formula & space group & functional & result & lab value \\
\hline
AgScSe$_2$ & R-3m & hybrid DFT (HSE06) & theoretical least direct gap 2.16 eV & - \\
Rb$_2$ScCl$_5$ & P4/mmm & r2SCAN+rVV10 & theoretical least direct gap 3.78 eV & - \\
Ba$_2$CdAs$_2$ & Cmc2$_1$ & hybrid DFT (HSE06) & theoretical least direct gap 1.03 eV; density 5.43 g/cm³; energy above competing phases -76 meV/atom & - \\
Mg$_2$BeAs$_2$ & P3m1 & hybrid DFT (HSE06) & theoretical least direct gap 2.36 eV & - \\
I$_6$BrCl & P1 & HSE06+D3 & theoretical least direct gap 1.90 eV; density 4.73 g/cm³ & - \\
triclinic Ag$_2$Mo$_2$O$_7$ & - & r2SCANh & theoretical least direct gap 2.97 eV; density 5.89 g/cm³; energy above competing phases 0 meV/atom & smallest direct gap 2.71 eV (diffuse reflectance) \\
Ba$_2$CdB$_6$O$_{12}$ & R-3 & DFT (r2SCAN) & theoretical least direct gap 5.58 eV & - \\
CsZnVF$_6$ & Imma & DFT (r2SCAN) & theoretical least direct gap 1.21 eV & - \\
CsCH$_3$ & P6$_3$mc & hybrid DFT (HSE06) & theoretical least direct gap 3.09 eV & - \\
MgIn2Te4 & I-4 & HSEsol & theoretical least direct gap 2.02 eV; density 5.25 g/cm³; energy above competing phases -13 meV/atom & MgIn2Te4 (β-Cu2HgI4 type, I-42m): density 5.39 g/cm³ \\
RbLiCl2 & Cmcm & hybrid DFT (HSE06) & theoretical least direct gap 6.55 eV & - \\
NaLiTiO$_3$ & C2/c & hybrid DFT (HSE06) & theoretical least direct gap 5.35 eV & - \\
NaZnF3 & R3 & DFT (r2SCAN) & theoretical least direct gap 4.56 eV & - \\
monoclinic Cu$_2$GeS$_3$ & - & r2SCANh & theoretical least direct gap 1.17 eV; density 4.48 g/cm³; energy above competing phases -7 meV/atom & band gap 1.59 eV (exciton photoluminescence), density 4.36 g/cm³ \\
Ra2AuSb & Fm-3m & hybrid DFT (HSE06) & theoretical least direct gap 1.37 eV & - \\
Sr2TiVO6 & I4/mmm & r2SCAN+U & theoretical least direct gap 0.55 eV & - \\